When RbFeI₃ (rubidium iron iodide) (No. 194) (ferromagnetic alignment) is calculated with HSE06 hybrid DFT, the total magnetic moment per atom is 0.80 μB per atom.
When intermetallic MoAl₄ (No. 87) is calculated with optB88-vdW, the electronic density of states near the Fermi level (within about 0.2 eV) is 0.536 states/eV per atom.
When Ge₂N₂O (No. 36) (strained +1.12% in shear between [100] and [010]) is calculated with DD-r2SCANH, the theoretical energy gap is 5.51 eV.
We ran BEEF-vdW on intermetallic TaW₂Cu (No. 225) and found that its electronic density of states near the Fermi level (within about 0.2 eV) is 0.951 states/eV per atom.
We ran AM05 on Rb2TlCl5 (I4mm) and found that its mean clamped-ion dielectric constant is 2.710, its absorption edge at α = 10 μm⁻¹ is 2.889 eV, its reflectivity at 589 nm is 9.987 %, its refractive index at a wavelength of 589 nm is 1.924, its optical extinction coefficient at a wavelength of 589 nm is 0.000 and its refractive index at a wavelength of 193 nm is 1.961.
When Al₂PAs (No. 164) is calculated with TPSS, the theoretical energy gap is 0.00 eV.
When In₂GeS₄ (No. 119) (P = 4 GPa) is calculated with r2SCAN meta-GGA, the electronic density of states near the Fermi level (within about 0.2 eV) is 0.131 states/eV per atom.
When Sr2LuBiO6 (C2/m) (+1.6% biaxial strain in the (010) plane) is calculated with DFT (PBEsol) (remark: doubtful), the hole conductivity effective mass (directional harmonic mean) is 1.295 mₑ.
When TlNiAlF6 (P312) (+2.4% biaxial strain in the (0001) plane) is calculated with HSE06 hybrid DFT, the maximum atom-resolved spin moment is 1.804 μB, the strain energy is 5.435 meV per atom and the mean biaxial stress (tension positive) is 2.604 GPa.
We ran rev-vdW-DF2 on RbLiSe (P4/nmm) (-2.4% uniaxial strain along [100]) (remark: without LO-TO splitting) and found that its highest optical phonon frequency at Γ is 374 cm⁻¹.
When intermetallic PdAl₂ (No. 225) is calculated with PET-OMat-S (machine-learned potential), the volume is 17.5 Å^3/atom.
When Mg₃Sc₂O₆ (magnesium scandium oxide) (No. 160) is calculated with MACE-MPA-0 (machine-learned potential), the G_Hill is 47.73 GPa, the polycrystalline Young's modulus (Hill) is 126.8 GPa, the single-crystal elastic constant C11 is 203.5 GPa, the single-crystal elastic constant C12 is 124.1 GPa, the single-crystal elastic constant C13 is 67.88 GPa and the single-crystal elastic constant C33 is 189.4 GPa.
When Al₄ZrGeS₁₀ (No. 38) is calculated with GLLB-SC, the theoretical energy gap is 1.44 eV.
We ran DFT (PBEsol) on Y₂CoNi₄Si₃ (yttrium cobalt nickel silicide) (No. 115) (+2% axial strain in the [100] direction) and found that its electronic density of states near the Fermi level (within about 0.2 eV) is 0.822 states/eV per atom, its degree of spin polarisation around EF is -20.67 %, its maximum atom-resolved spin moment is 1.525 μB, its strain energy is 2.844 meV per atom and its uniaxial tensile stress (negative in compression) is 3.199 GPa.
We ran rVV10 on C₆H₄F₈N₂O₆ (No. 2) (-0.5% axial strain in the [100] direction) and found that its strain energy is 0.001 meV per atom and its uniaxial tensile stress (negative in compression) is -0.131 GPa.
We ran HSE06+D3 on C₁₂H₁₀Cl₂HgN₂O₄ (No. 2) (P = 2 GPa) and found that its volume is 10.2 Å^3/atom. When C12H10Cl2HgN2O4 (P-1) at ambient pressure is measured, the volume is 11.63 Å³/atom (298 K, diffraction).
We ran AM05 on Pb₂RuTaO₆ (lead ruthenium tantalum oxide) (No. 123) (+2% equibiaxial strain in (110)) and found that its total magnetic moment per atom is 0.08 μB per atom.
When vanadium disulfide (VS₂) (No. 194) (keeping the NbS₂ lattice) is calculated with r2SCAN+D3(BJ), the electronic density of states near the Fermi level (within about 0.4 eV) is 0.401 states/eV per atom, the degree of spin polarisation around EF is 70.91 % and the maximum atom-resolved spin moment is 1.195 μB.
When Ca₂PdH₄ (calcium palladium hydride) (No. 139) is calculated with r2SCAN meta-GGA, the volume is 12.4 Å^3/atom.
We ran rVV10 on TaSn₂S₆ (tantalum tin sulfide) (No. 148) (keeping the VSn₂S₆ lattice) and found that its electronic density of states near the Fermi level (within about 0.2 eV) is 0.258 states/eV per atom.
We ran PBEsol+U+SOC on KGdTe₂ (potassium gadolinium telluride) (No. 166) (+1.5% axial strain in the [11̄00] direction) and found that its total magnetic moment per atom is 1.74 μB per atom.
When Ga₄As₃F₃ (No. 8) is calculated with r2SCAN meta-GGA, the me* is 0.11 mₑ.
When lithium orthotantalate (Li₃TaO₄) (No. 217) is calculated with DD-RSH-CAM, the theoretical energy gap is 7.91 eV. In experiments on Li3TaO4 (alloy, Fm-3m), the band gap is 4.65 eV.
When manganese trifluoride (MnF₃) (No. 221) (ferromagnetic (110) sheets with alternating magnetization) is calculated with DFT (PBEsol), the density is 3.291 g/cm3 and the mean nearest-neighbor separation is 1.918 Å. In the lab, MnF3 (triclinic, distorted rhombohedral, P-1) shows a density of 3.66 g/cm³ (powder, X-ray diffraction).
When InGaSe₃ (indium gallium selenide) (No. 160) is calculated with optB88-vdW, the electronic density of states near the Fermi level (within about 0.2 eV) is 0.227 states/eV per atom.
When C₃H₇PO₂ (No. 2) (P = 1 GPa) is calculated with r2SCAN+D3(BJ), the hole conductivity effective mass (directional harmonic mean) is 2.035 mₑ.
We ran DFT (PBEsol) on BeMg₂Se₂Te (No. 156) and found that its density is 3.814 g/cm3, its mean nearest-neighbor separation is 2.430 Å, its a-axis lattice constant is 4.114 Å, its lattice parameter c is 10.19 Å and its mean bond length between the Mg site and its 4 nearest neighbours is 2.579 Å.
We ran HSE06 hybrid DFT on Rb₂Si₂Se₅ (No. 15) and found that its volume is 34.8 Å^3/atom.
When Sr₂ScRuO₆ (strontium scandium ruthenium oxide) (No. 12) is calculated with DFT (PBEsol), the total magnetic moment per atom is 0.29 μB per atom.
We ran r2SCAN meta-GGA on AgRbLi₂Te₂ (silver rubidium lithium telluride) (No. 99) and found that its volume is 29.6 Å^3/atom.
We ran rMS-RPBEl on LaScP₂ (lanthanum scandium phosphide) (No. 166) and found that its electronic density of states near the Fermi level (within about 0.2 eV) is 0.098 states/eV per atom.
When YBiO₂Se (No. 63) (-1.2% equibiaxial strain in (100)) is calculated with r2SCAN meta-GGA, the hole conductivity effective mass (directional harmonic mean) is 0.636 mₑ, the strain energy is 2.855 meV per atom and the mean biaxial stress (tension positive) is -2.157 GPa.